First-principles data

formula & symmetry & case & experiment & functional & remark & calculated lowest direct band-gap energy E_dir [eV] \\
\hline
GeS2 & P42/nmc & - & - & PBE+D3(BJ) & - & 1.221 \\
lanthanum bismuth aluminum oxide (LaBiAl2O6) & R32 & -4.5% biaxial strain parallel to (0001) & - & HSE06@PBE & - & 4.377 \\
h-BN & P63/mmc & - & BN (hexagonal (layered), P63/mmc): smallest direct gap 6.42 eV (film, 300 K, photocurrent excitation spectroscopy) & HSE06 hybrid DFT & - & 4.830 \\
AlB3N4 & Pmm2 & 1 GPa & - & GFN1-xTB (tight binding) & - & 1.332 \\
ordered In0.25Ga0.75S & P3m1 & in the unit cell of InGa3Se4 & - & HSE06@PBE & - & 1.360 \\
ZnS & P3m1 & - & ZnS (zincblende, F-43m): band gap 3.54 eV (300 K, direct) & HSE06@PBE & - & 3.178 \\
InAlN2 & P3m1 & - & Al0.5In0.5N (alloy, wurtzite, P63mc): optical gap 2.56 eV (film, sputtered on sapphire, degenerate n-type 10^20-10^21 cm-3, Burstein-Moss shifted) & PBE0 & - & 2.788 \\
zirconium oxide (ZrO2) & Pca21 & -3.6% biaxial strain parallel to (100) & unstrained ZrO2 (monoclinic, P21/c): smallest direct gap 5.3 eV (electron energy loss spectroscopy) & HSE06@PBE & - & 5.667 \\
half-Heusler TiNiSi & - & -3.6% biaxial strain parallel to (110) & - & GW (G₀W₀@PBE) & - & 1.794 \\
TiSiO4 & P2 & +2.4% biaxial strain parallel to (001) & - & PBE+D2 & - & 3.753 \\
strontium iron hafnium oxide (SrFe2HfO6) & R3 & under biaxial strain of +3% in the (0001) plane, other dimensions fixed & - & optB88-vdW & - & 0.938 \\
ordered Ge0.5Si0.5O2 & C2221 & -1% biaxial strain parallel to (010) & - & HSE06+D3(BJ) & - & 6.306 \\
wolframite InTaO4 & - & - & - & HSE06@PBE & - & 5.638 \\
Cd2Ta2O7 & Fd-3m & +2% uniaxial strain along [110] & - & HSE06@PBE & - & 4.014 \\
tin strontium hafnium oxide (SnSrHf2O6) & P4/mmm & - & - & WC & - & 2.992 \\
zirconium tin platinum selenide (ZrSn2PtSe8) & - & 2D sheet & - & PBE0@PBE & - & 1.581 \\
Cd5ZnS5Se & P2 & +1.5% axial strain in the [001] direction & - & HSE06@PBE & - & 1.921 \\
scandium yttrium indium nitride (Sc3YIn2N6) & C2/m & - & - & GGA-PBE & - & 0.656 \\
scandium indium gallium oxide (ScIn2GaO6) & R3 & - & - & GGA-PBE & - & 2.275 \\
CuPt-ordered GaP0.5As0.5 & R3m & +0.5% axial strain in the [11-20] direction & GaP0.5As0.5 (alloy, F-43m): smallest direct gap 2.04 eV (polycrystal, 1e+17 carriers per cm³, 300 K, electroreflectance) & GGA-PBE & - & 0.694 \\
Hf3SiO8 & Immm & -1.5% biaxial strain parallel to (100) & - & HSE06@PBE & - & 4.636 \\
ordered Hf0.5Zr0.5O2 & P-4m2 & 3 GPa & - & GW (G₀W₀@PBEsol) & - & 6.129 \\
stishovite (SiO2) & P42/mnm & - & optical gap 8.75 eV (single crystal, 290 K, optical absorption threshold) & BLYP & - & 4.821 \\
K2SbNbO6 & Pmm2 & -3% biaxial strain in the (100) plane, other dimensions held & - & DFT-LDA & - & 1.768 \\
pyrochlore Lu2Ti2O7 & Fd-3m & - & - & HSE06 hybrid DFT & - & 4.145 \\
ordered In0.5Al0.5Sb & P-4m2 & -1.5% biaxial strain parallel to (001) & - & GW (G₀W₀@PBE) & - & 0.847 \\
TiO2 & P21/c & on the lattice of HfO2 & unstrained TiO2 (anatase, I41/amd): smallest direct gap 3.5 eV & r²SCAN+D3(BJ)-ATM & - & 3.002 \\
GeSiCSn & Pmn21 & +2% uniaxial deformation along [001], cell otherwise fixed & - & HSE06 hybrid DFT & - & 0.903 \\
c-HfO2 & - & - & HfO2 (monoclinic, P21/c): smallest direct gap 5.61 eV (powder, 300 K, diffuse reflectance) & GW (G₀W₀@PBE) & - & 5.418 \\
PbO & - & sheet, +1.5% uniaxial strain in its plane, at right angles to a shortest lattice vector & - & HSE06 hybrid DFT & - & 3.369 \\
ZnO & P63/mmc & - & ZnO (wurtzite, P63mc): band gap 3.35 eV (300 K, direct) & vdW-DF-C09 & doubtful: it relaxed to a cell whose proportions differ from the given one's by over 8% & 0.844 \\
thallium bismuth selenide (TlBiSe2) & R-3m & - & - & r2SCAN meta-GGA & - & 0.446 \\